Computed values

| crystal | space group | method | remark | result | observed |
|---|---|---|---|---|---|
| Mn3Fe5As4 | P4mm | r2SCAN | the magnetic order is undecided | highest magnetic moment on any atom 3.83 Bohr magnetons; saturation magnetisation μ_0M_s 0.00 T; absolute spin polarisation at the Fermi level 0.0 %; lowest energy among non-FM spin configurations, referenced to FM -81 meV per magnetic atom | - |
| LiSbO3 | Pnna | PBE | - | magnetic moment per atom 0.00 μB per atom | - |
| ScZr3N5 | Cm | r2SCAN | - | calculated bandgap energy 1.75 eV | - |
| Ni2MnTeO6 | R3 | r2SCAN | - | volume per atom 10.8 Å^3/atom | - |
| TlTaO4 | Pnc2 | HSE06 | - | magnetic moment per atom 0.00 μB per atom | - |
| AgYW2O8 | P-1 | r2SCAN | - | volume per atom 12.9 Å^3/atom | - |
| K5AuO2I2 | Pbam | HSE06 | - | calculated lowest direct bandgap 3.45 eV | - |
| CsRbIn2F6 | R3 | r2SCAN | - | magnetic moment per atom 0.00 μB per atom | - |
| Ti4Re2Cu | I4mm | r2SCAN | - | magnetic moment per atom 0.00 μB per atom | - |
| Mn2PdPt | I4/mmm | r2SCAN | - | highest magnetic moment on any atom 4.08 Bohr magnetons; saturation magnetisation μ_0M_s 0.00 T; absolute spin polarisation at the Fermi level 0.0 %; lowest energy among non-FM spin configurations, referenced to FM -163 meV per magnetic atom | Mn2PdPt (L1_0 (CuAu-I type), Pt/Pd disordered, P4/mmm): ordered moment 4.093 μB (for Mn, 296 K, neutron powder diffraction) |
| Sc2Cu2Be15 | C2/m | PBE | - | heat of formation -0.17 eV atom⁻¹ | - |
| Al3BN4 | I-42m | r2SCAN | - | magnetic moment per atom 0.00 μB per atom | - |